Calculations on a neutral K vacancy in RbKMg2H6 in P4/mmm, tetragonal (40-atom cell) with rSCAN yield a calculated widest gap near the Fermi level of 2.944 eV and a calculated gap between filled and empty levels of 0.000 eV.
With rVV10, we obtain for a neutral N-on-C antisite in AgNCO in Cmcm (32-atom cell) a calculated widest gap near the Fermi level of 1.923 eV and a calculated gap between filled and empty levels of 0.000 eV. In the lab, undoped AgNCO (Cmcm) shows an optical gap of 4.0 eV (optical).
Calculations on ordered HgSe0.5Te0.5 in Pmn2_1, orthorhombic with Stillinger-Weber (force field) yield a volume of 30.8 Å³ per atom.
Calculations on the (1 0 0) surface plane of HfTi4MoN6 in C2/m, monoclinic (9.1 Å film) with GGA-PBEsol yield a work function of 3.50 eV.
With GGA-PBEsol, we obtain for Re substituting for Mo in ZrWMo2S8 in P-6m2, hexagonal (1 in 6) (remark: doubtful: it includes the strain energy of another functional's geometry) a substitution energy of 1.50 eV.
Calculations on a neutral K vacancy in K2LiAs in Cmcm, orthorhombic (32-atom cell, from the pure elements) with GGA-PBEsol yield a formation energy of 1.50 eV.
With vdW-DF-C09, we obtain for V3Ru5 in Pbam a calculated band gap of 0.00 eV.
With r²SCAN, we obtain for La2NSeF in C2/m, monoclinic an electron effective mass of 1.03 electron masses.